First-principles data

| crystal | symmetry | case | functional | remark | result | expt. |
|---|---|---|---|---|---|---|
| TiScLa₂O₆ | I4/m | - | DFT (PBE) | - | volume 13 Å³ per atom | - |
| SrK₂H₂Br₂ | P4/mmm | at 2 GPa | r2SCAN+D3(BJ) | - | volume 28 Å³ per atom | - |
| ZnCdSSe | P3m1 | - | DFT (PBEsol) | - | calculated band gap 0.7 eV | Cd0.5Zn0.5S0.5Se0.5 (wurtzite, P63mc): band gap = 2.45 eV (film, 300 K, optical transmission) |
| anti-Th3P4-type La₄Sb₃ | - | -1.6% uniaxial strain along [111] | PW91 | - | density of states within about 0.4 eV of the Fermi level 0.886 states/eV per atom | - |
| Ti₅HfN₆ | C2/m | -0.8% uniaxial strain along [100] | DFT (PBEsol) | - | lattice constant a 9.458 Å; lattice constant b 4.273 Å; lattice constant c 6.048 Å; density 7.184 g/cm³; mean distance to the nearest neighbour 2.087 Å; shortest distance from N to its first shell of neighbours 2.062 Å | - |
| Ti₂AgLaO₆ | P4/mmm | - | DFT (PBEsol) | doubtful: it includes the strain energy of another functional's geometry | formation energy -2.8 eV per atom | - |
| InCrV2O8 | C2/m | -2% biaxial strain in the (001) plane | PET-OMat-S (machine-learned potential) | - | volume 13 Å³ per atom | - |
| SrZnNF | P4/nmm | - | DFT (PBEsol) | - | elastic constant C33 157.4 GPa; elastic constant C44 13.46 GPa; Poisson's ratio (Hill average) 0.350; longitudinal speed of sound in a polycrystal 4.745 km/s; transverse speed of sound in a polycrystal 2.281 km/s; elastic Debye temperature 317.4 K | - |